Computed values

compound; symmetry; system; theory; remark; result; measured
MgSn₅; P-6m2; -; r2SCAN; -; c-axis resistivity–mean free path product 11.40 10⁻¹⁶ Ω m²; -
In4SbAs5; Imm2; on the lattice of In4GaAs5; SG4; -; average DOS within approximately ±0.2 eV of the Fermi level 0.198 states/eV per atom; -
NiY₂GeO₆; R-3; -; RS-DDH; -; maximum local spin moment 1.724 Bohr magnetons; -
TiGe₃N₄O₂; P1; -; r2SCAN+D3(BJ); doubtful; average electron effective mass 3.70 m_0; -
CoRhSi4; P4/mmm; -; r2SCAN; -; "average DOS within approximately ±0.4 eV of the Fermi level 0.246 states/eV per atom; Voigt–Reuss–Hill shear modulus 64.05 GPa; polycrystalline Young's modulus (Hill) 172.8 GPa; maximum zone-centre vibrational frequency of the computational cell 446.4 1/cm; νH 0.349; aggregate compressional wave velocity VP 7.038 km/s"; -
Tl₂SrPb₂Se₄; C2/m; at the lattice parameters of Cs₂SrPb₂Se₄; r2SCAN+rVV10; -; calculated min. direct gap 1.697 eV; -
Ba₂GeSe₄; Ama2; -; r2SCAN; -; average electron effective mass 0.51 m_0; -
Na₂CrOCl₅; Cm; -; SCAN; doubtful: it includes the strain energy of another functional's geometry; formation energy from the elements -1.5 eV per atom; -
ordered In₀.₅Al₀.₂₅Ga₀.₂₅As₀.₅Sb₀.₅; Pm; +3% (001) biaxial strain, out-of-plane dimension fixed; r2SCAN; -; calculated energy gap 0.0 eV; -
CrB-type yttrium monosilicide; Cmcm; -; r2SCAN+SOC; -; V/N 22 Å^3/atom; -
LiZnAsO₄; I-4; -; r2SCAN; -; average electron effective mass 0.46 m_0; -
Li2HgSiSe4; I-42m; -; r2SCAN; -; direction-averaged hole mass mh (harmonic mean) 1.315 m_0; -
Na₂KAt₃; P-3m1; -; r2SCAN; -; average electron effective mass 0.23 m_0; -
RuAl₂; Fddd; uniaxial strain ∥ [010]: +1.5%; r2SCAN; -; calculated energy gap 0.2 eV; unstrained RuAl2 (Fddd): band gap 0.3 eV (polycrystal, 95% dense, Arrhenius fit of resistivity above 500 K)
SrSnF6; R-3; -; PET-MAD-S 1.6 (machine-learned potential); without LO-TO splitting; highest Γ-point phonon frequency 581 1/cm; -
molybdenum(IV) telluride (MoTe₂); Pnnm; -; HSE06; -; V/N 23 Å^3/atom; MoTe2 (P63/mmc): volume 24.96 Å³/atom (diffraction)
BaGaPO; P3m1; -; MACE-MPA-0 (machine-learned potential); -; "C44 32.69 GPa; νH 0.294; aggregate compressional wave velocity VP 4.237 km/s; transverse sound velocity vt of the polycrystalline aggregate 2.290 km/s; Debye temperature ΘD from the average sound velocity 272.1 K"; -
Li₃CeBi₂; P-3m1; biaxially strained by +1.5% in the (10-10) plane; PET-OMat-S (machine-learned potential); -; V/N 25 Å^3/atom; unstrained Li3CeBi2 (P-3m1): volume 23.63 Å³/atom (200 K, diffraction)
NaRhO₂; R3m; -; PBEsol; -; V/N 11 Å^3/atom; NaRhO2 (R-3m): volume 10.75 Å³/atom (diffraction)
ordered Mg₀.₄Cd₀.₆S; Imm2; biaxially strained by +2% in the (100) plane; PBEsol; -; "strain energy Es 5.330 meV per atom; mean in-plane stress (negative in compression) 1.804 GPa"; -
HfTiMoCu; Imm2; -; r2SCAN; -; "cell parameter a 4.505 Å; cell length b 4.507 Å; lattice parameter c 6.370 Å; mass density 9.909 g/cm³; average nearest-neighbor distance 2.758 Å; Mo–neighbour distance averaged over the 8 closest atoms 2.759 Å"; -
ordered Al₀.₆Ga₀.₄P₀.₂As₀.₈; Imm2; -; HSE06; -; V/N 22 Å^3/atom; -
MnPt₅; Cmmm; -; AM05; -; magnetic moment per atom 0.8 μB per atom; -
Ga₂AlPSb₂; P3m1; biaxially strained by +1% in the (10-10) plane; r2SCAN; without LO-TO splitting; highest Γ-point phonon frequency 345 1/cm; -
Gd3Na2InS6; C2/m; -; PBEsol+SOC; -; magnetic moment per atom 1.7 μB per atom; -
Ta₂NbSi; Ama2; -; HSE06; doubtful: the cell and its end members may not have kept one structure; Nb₃Si–Ta₃Si mixing energy (Pm-3n endmembers as reference) -5.657 meV per atom; -
La₄Se₃SCl₄; Pm; -; PBEsol; -; calculated energy gap 1.2 eV; -
layered hexagonal MgMoN₂; -; +4.5% (10-10) biaxial strain, out-of-plane dimension fixed; PET-OMAD-S (machine-learned potential); without LO-TO splitting; highest Γ-point phonon frequency 709 1/cm; -
NbCuZn2; Cmmm; -; PBEsol; -; average DOS within approximately ±0.4 eV of the Fermi level 0.404 states/eV per atom; -
Ru₅Al₃; P-6m2; -; PET-OMAD-S (machine-learned potential); without LO-TO splitting; highest Γ-point phonon frequency 326 1/cm; -
ordered In₀.₄Ga₀.₄Al₀.₂Sb; R3m; -; PBEsol; without LO-TO splitting; highest Γ-point phonon frequency 311 1/cm; -
Ca2Co2BSi; C2/m; -; N12; -; calculated energy gap 0.0 eV; -